Computed values

At the HSE06 level, ZrNb₂WC₄ in C2/m shows a D(E) averaged from about 0.2 eV below to about 0.2 eV above EF of 0.310 states/eV per atom.
According to rMGGAC, Co₇Pt in Fm-3m has a D(E) averaged from about 0.2 eV below to about 0.2 eV above EF of 0.732 states/eV per atom, a spin polarization around the Fermi energy of -63.92 % and a maximum spin magnetic moment on a single atom of 2.014 Bohr magnetons.
At the LDA level, CoNiInSb in Pmma (ε_biax = +3% in the (100) plane) shows a D(E) averaged from about 0.2 eV below to about 0.2 eV above EF of 0.729 states/eV per atom, a spin polarization around the Fermi energy of -34.05 %, a maximum spin magnetic moment on a single atom of 0.716 Bohr magnetons, an elastic strain energy of 8.082 meV atom⁻¹ and an avg. in-plane stress (+ = tension) of 3.571 GPa.
According to LDA, Hf₂Al₂C in R-3m has a D(E) averaged from about 0.2 eV below to about 0.2 eV above EF of 0.580 states/eV per atom.
According to PBEsol+SOC, Sc₂In₂Se₃Te₃ in Pm (pressure: 4 GPa) has a D(E) averaged from about 0.2 eV below to about 0.2 eV above EF of 0.290 states/eV per atom.
According to MS2, Bi₂O₂Te in I4/mmm (-0.5% uniaxial deformation along [110]) has a D(E) averaged from about 0.2 eV below to about 0.2 eV above EF of 0.059 states/eV per atom.
According to LDA (VWN), Ir₅Al in P4/mmm has a D(E) averaged from about 0.2 eV below to about 0.2 eV above EF of 1.169 states/eV per atom.
According to vdW-DF3-opt2, SO₂ in P4₂/mnm has a D(E) averaged from about 0.2 eV below to about 0.2 eV above EF of 0.102 states/eV per atom and an energy relative to the Aea2 phase of 973.8 meV atom⁻¹.
According to r²SCAN, Mo4Ru5Al in P4/mmm (+1.5% shear strain between [100] and [001]) has a D(E) averaged from about 0.2 eV below to about 0.2 eV above EF of 0.922 states/eV per atom, an elastic strain energy of 1.503 meV atom⁻¹ and a shear stress of 2.249 GPa.
According to r²SCAN, Co₂CuIn₂ in I4/mmm (+2.4% uniaxial deformation along [100]) has a D(E) averaged from about 0.2 eV below to about 0.2 eV above EF of 0.646 states/eV per atom, a spin polarization around the Fermi energy of -66.45 % and a maximum spin magnetic moment on a single atom of 1.767 Bohr magnetons.
At the PBEsol+SOC level, MnFe₂Al₃ in Cmmm shows a D(E) averaged from about 0.2 eV below to about 0.2 eV above EF of 0.885 states/eV per atom, a maximum spin magnetic moment on a single atom of 2.289 Bohr magnetons and a maximum magnitude of the site-projected orbital moment of 0.033 Bohr magnetons.
According to r2SCAN+SOC, an ultrathin sheet of MoReSe₄ (uniaxial strain εxx = +0.5%, x ∥ shortest lattice vector) has a D(E) averaged from about 0.2 eV below to about 0.2 eV above EF of 0.533 states/eV per atom.
At the LDA level, Sc2FeCo3 in R-3m (-1.6% biaxial strain in the (0001) plane) shows a D(E) averaged from about 0.2 eV below to about 0.2 eV above EF of 1.004 states/eV per atom, a spin polarization around the Fermi energy of -22.52 % and a maximum spin magnetic moment on a single atom of 1.288 Bohr magnetons.
At the LDA level, Ni₃Cu₅ in P4mm shows a D(E) averaged from about 0.2 eV below to about 0.2 eV above EF of 0.916 states/eV per atom.
At the vdW-DF-cx level, Sc₃Pd₂Hg in P4/mmm (with the lattice vectors of Sc₃Cu₂Hg) (remark: doubtful) shows a D(E) averaged from about 0.2 eV below to about 0.2 eV above EF of 0.834 states/eV per atom.
According to BLYP, L12 Pt₃Ag (remark: doubtful) has a D(E) averaged from about 0.2 eV below to about 0.2 eV above EF of 1.036 states/eV per atom.
According to HSE06, Rb₃NiH₆ in Fm-3m has a D(E) averaged from about 0.2 eV below to about 0.2 eV above EF of 0.252 states/eV per atom, a G_Hill of 4.43 GPa, a Young's modulus E in the Hill approximation of 12.28 GPa, a stiffness matrix element C11 of 20.07 GPa, a stiffness matrix element C12 of 16.92 GPa and a stiffness matrix element C44 of 8.56 GPa.
At the optPBE-vdW level, Ba₂Mn₂Rh₂As₃P in C2 (pressure: 1.5 GPa) shows a D(E) averaged from about 0.2 eV below to about 0.2 eV above EF of 0.575 states/eV per atom.
According to r²SCAN, URhGa₅ in P4/mmm (uniaxial strain ∥ [100]: +2.4%, transverse dimensions constant) has a D(E) averaged from about 0.2 eV below to about 0.2 eV above EF of 0.497 states/eV per atom, an elastic strain energy of 6.901 meV atom⁻¹ and a uniaxial normal stress (compression negative) of 5.077 GPa.
At the r2SCAN-L level, C15 NbCo2 in Fd-3m shows a D(E) averaged from about 0.2 eV below to about 0.2 eV above EF of 1.595 states/eV per atom.
According to r²SCAN, Y₅Se₄S in I4/mmm (with the lattice vectors of La₅Se₄S) has a D(E) averaged from about 0.2 eV below to about 0.2 eV above EF of 0.577 states/eV per atom.
At the r²SCAN level, La₃B₂C₂N₂ in C2/m (ε_biax = -1% in the (100) plane) shows a D(E) averaged from about 0.2 eV below to about 0.2 eV above EF of 0.218 states/eV per atom, an elastic strain energy of 2.087 meV atom⁻¹ and an avg. in-plane stress (+ = tension) of -1.981 GPa.
According to GAM, Mn₃Co₄Al in Cmmm (ε_biax = +1.5% in the (001) plane) has a D(E) averaged from about 0.2 eV below to about 0.2 eV above EF of 1.135 states/eV per atom, a spin polarization around the Fermi energy of -12.42 % and a maximum spin magnetic moment on a single atom of 3.068 Bohr magnetons.
At the r²SCAN level, SnZnSe2 in P4/mmm shows a D(E) averaged from about 0.2 eV below to about 0.2 eV above EF of 0.201 states/eV per atom and a Fermi-surface average of vF of 8.744 10⁵ m/s.
According to OFR2, LaHgPb in P63mc has a D(E) averaged from about 0.2 eV below to about 0.2 eV above EF of 0.594 states/eV per atom.
At the HSE06 level, Sr2PdPtAu2Al4 in Amm2 shows a D(E) averaged from about 0.2 eV below to about 0.2 eV above EF of 0.436 states/eV per atom.
At the r²SCAN level, CaCu5-type YCo₅ shows a D(E) averaged from about 0.2 eV below to about 0.2 eV above EF of 1.246 states/eV per atom, a spin polarization around the Fermi energy of -76.61 % and a maximum spin magnetic moment on a single atom of 1.785 Bohr magnetons. Measurements on YCo5 (P6/mmm) find an ordered moment of 1.72 μB (for Co, polarized neutron diffraction).
At the HSE06 level, IrRh6In in P4/mmm (remark: doubtful: the average over energy may be far from the value at the Fermi level itself, and can even change the other way) shows a D(E) averaged from about 0.2 eV below to about 0.2 eV above EF of 0.558 states/eV per atom.
According to SCAN, Pd₂Au₂Al in I4/mmm has a D(E) averaged from about 0.2 eV below to about 0.2 eV above EF of 0.281 states/eV per atom.
At the r2SCAN+SOC level, Hf₂CrMn in Fm-3m shows a D(E) averaged from about 0.2 eV below to about 0.2 eV above EF of 0.648 states/eV per atom, a maximum spin magnetic moment on a single atom of 2.698 Bohr magnetons and a maximum magnitude of the site-projected orbital moment of 0.092 Bohr magnetons.
According to AM05, Mn₃Fe in P6₃/mmc has a D(E) averaged from about 0.2 eV below to about 0.2 eV above EF of 1.214 states/eV per atom.
At the GGA-PBEsol level, CaAg₂Si₂ in I4/mmm (+2.4% equibiaxial strain in (100), other strain components zero) shows a D(E) averaged from about 0.2 eV below to about 0.2 eV above EF of 0.288 states/eV per atom, an elastic strain energy of 14.08 meV atom⁻¹ and an avg. in-plane stress (+ = tension) of 4.735 GPa.